## FrYTe2 (space group No. 194)
DFT-PBEsol results
volume: 38.5 Å³ per atom

## ZrSi2 (space group Cmcm), at 12 GPa
DFT (r2SCAN) results
volume: 15.5 Å³ per atom
measured: ZrSi2 (Cmcm) at ambient pressure: volume 16.71 Å³/atom (diffraction)

## Be3Hg2ZnSe6 (space group No. 156)
SevenNet-l3i5+D3(BJ) (machine-learned potential) results
volume: 21.6 Å³ per atom

## NiBiSe (space group Pmn21)
SevenNet-0 (machine-learned potential) results
volume: 20.9 Å³ per atom

## Ta5Fe (space group P4/mmm), +1.2% biaxial strain in the (100) plane
PET-OMat-S (machine-learned potential) results
volume: 17.1 Å³ per atom

## InScSeTe2 (space group No. 166)
rVV10 results
volume: 29.8 Å³ per atom

## AgGa3As2Se2 (space group P-4m2)
DFT (r2SCAN) results
volume: 23.9 Å³ per atom

## WNi2 (space group Cmcm)
DFT-PBEsol results
volume: 12.0 Å³ per atom

## TiWPtAl3 (space group Amm2)
hybrid DFT (HSE06) results
volume: 15.0 Å³ per atom

## KHSe (space group No. 107)
r²SCAN+rVV10 results
volume: 27.3 Å³ per atom

## beta-Mg2P2O7 (space group C2/m)
DFT (r2SCAN) results
volume: 10.7 Å³ per atom
measured: volume 10.69 Å³/atom (diffraction)

## Ca2SeTe (space group No. 123)
rev-vdW-DF2 results
volume: 29.2 Å³ per atom

## InGa2B2Sb5 (space group No. 160)
r²SCAN+SOC results
volume: 25.6 Å³ per atom

## Na2ThAs2 (space group No. 164), biaxial ε_∥ = +1.2%, (11-20) plane
DFT (r2SCAN) results
volume: 26.8 Å³ per atom

## L12 Ni3Sn (space group No. 221)
AM05 results
volume: 12.4 Å³ per atom
measured: volume 13.03 Å³/atom (diffraction)

## Sr5MgO6 (space group No. 12)
rigid-ion Morse (force field) results
volume: 15.8 Å³ per atom

## Ca6Pd2SbAu3 (space group Immm)
DFT-PBEsol results
volume: 22.9 Å³ per atom

## L10 AuCu (space group No. 123)
EAM (force field) results
volume: 14.4 Å³ per atom
measured: volume 14.39 Å³/atom (diffraction)

## HfSnPtSe6 (space group No. 146)
r²SCAN+D3(BJ) results
volume: 24.8 Å³ per atom

## CsK2Br3 (space group No. 71), at 4 GPa
LAK results
volume: 34.0 Å³ per atom

## NbTiC2 (space group No. 59)
hybrid DFT (HSE06) results
volume: 10.5 Å³ per atom

## SrPdSb (space group No. 187), +3% strain applied along the [1-100] axis
DFT (r2SCAN) results
volume: 27.4 Å³ per atom

## BaCuAlSi2 (space group No. 119)
r²SCAN+SOC results
volume: 19.8 Å³ per atom

## In2Ga2P3As (space group R3m)
GFN1-xTB (tight binding) results
volume: 24.4 Å³ per atom